Computed values

crystal, space group, system, method, remark, calculated minimum vertical band gap [eV], measured
wurtzite GaAs, P63mc, at 2 GPa, HSE, -, 1.545, "GaAs (cubic, F-43m) at ambient pressure: band gap = 1.42 eV (direct)"
α-Sr3P2O8, -, "+1.6% biaxial strain parallel to (0001), zero out-of-plane strain", PBE0@PBE, -, 8.496, -
BaZnAsF, P4/nmm, -, HSE06@PBE, -, 0.914, -
Mg4HfSiO8, C2/m, -, HSE06@PBE, -, 5.117, -
zirconium(IV) selenide, P-3m1, -, HSE, "doubtful: the step to a band edge, which was taken from another method's bands, may not hold here", 1.682, smallest direct gap = 1.61 eV
NaLaSn2O6, Fm-3m, at a pressure of 12 GPa, GGA-PBE, -, 2.207, -
anti-ReO3 tricopper nitride, -, -, GGA-PBEsol, doubtful: the gap is so narrow that the bands may be crossed or inverted, 0.610, "Cu3N (Pm-3m): smallest direct gap = 2.15 eV (film, direct, activated reactive evaporation)"
18R-zinc monosulfide, R3m, "initial space group R3m, form 1", GGA-PBE, -, 2.035, "ZnS (β, F-43m): band gap = 3.54 eV (300 K)"